Comparing methods with experiment: volume

C28H20N2O2S2 (P21/c)
- experiment: 10.08 Å³/atom (123 K, diffraction)
- calculated, r2SCAN+D3(BJ): 9.788 Å³/atom
- calculated, rVV10: 9.835 Å³/atom
- calculated, PET-MAD-S 1.6+D3(BJ) (machine-learned potential): 9.93 Å³/atom

thiourea (CH4N2S) (Pnma)
- experiment: 11.27 Å³/atom (diffraction)
- calculated, PET-OMAD-S+D3(BJ) (machine-learned potential): 10.2 Å³/atom
- calculated, PET-MAD-S 1.6+D3(BJ) (machine-learned potential): 10.46 Å³/atom
- calculated, r2SCAN+D3(BJ): 10.45 Å³/atom
- calculated, DFT-LDA: 9.279 Å³/atom
- calculated, r2SCAN+D4: 10.56 Å³/atom

C3H5N (Pnma)
- experiment: 10.02 Å³/atom (100 K, diffraction)
- calculated, r2SCAN+rVV10: 9.13 Å³/atom

LaB2C2 (P4/mbm)
- experiment: 11.55 Å³/atom (diffraction)
- calculated, GGA-PBE: 11.62 Å³/atom
- calculated, PET-OMAD-S (machine-learned potential): 11.45 Å³/atom
- calculated, GGA-PBEsol: 11.33 Å³/atom
- calculated, r2SCAN+rVV10: 11.55 Å³/atom
- calculated, r²SCAN: 11.62 Å³/atom

AgMoO2(PO4) (P21/c)
- experiment: 12.73 Å³/atom (diffraction)
- calculated, r²SCAN: 12.7 Å³/atom

PbNi(SeO3)2 (Cmc21)
- experiment: 14.40 Å³/atom (293 K, diffraction)
- calculated, GGA-PBE: 15.08 Å³/atom
- calculated, r2SCAN+U: 14.54 Å³/atom

alpha-B (R-3m)
- experiment: 7.32 Å³/atom (diffraction)
- calculated, HSE12s: 7.122 Å³/atom
- calculated, DFT-LDA: 6.982 Å³/atom
- calculated, r²SCAN: 7.224 Å³/atom
- calculated, GGA-PBE: 7.24 Å³/atom
- calculated, CHGNet 0.3.0 (machine-learned potential): 7.309 Å³/atom

RbTeF5 (Pnma)
- experiment: 18.03 Å³/atom (diffraction)
- calculated, r²SCAN: 17.75 Å³/atom

C24H24F6PS16 (P-1)
- experiment: 12.77 Å³/atom (298 K, diffraction)
- calculated, r2SCAN+rVV10: 11.91 Å³/atom

C6H11Cl3O2 (P21/c)
- experiment: 10.42 Å³/atom (223 K, diffraction)
- experiment: 10.45 Å³/atom (223 K, diffraction)
- experiment: 11.32 Å³/atom (223 K, diffraction)
- calculated, r2SCAN+D4: 10.07 Å³/atom
- calculated, rVV10: 9.925 Å³/atom
- calculated, DFT-LDA: 9.082 Å³/atom
- calculated, optPBE-vdW: 10.32 Å³/atom
- calculated, PET-MAD-S 1.6+D3(BJ) (machine-learned potential): 10.01 Å³/atom

SmTiGe (I4/mmm)
- experiment: 21.49 Å³/atom (diffraction)
- calculated, r²SCAN: 22.06 Å³/atom
- calculated, GGA-PBEsol: 21.38 Å³/atom
- calculated, PET-OMat-S (machine-learned potential): 22.05 Å³/atom

Er(OH)3 (P63/m)
- experiment: 8.50 Å³/atom (diffraction)
- calculated, r²SCAN: 8.3 Å³/atom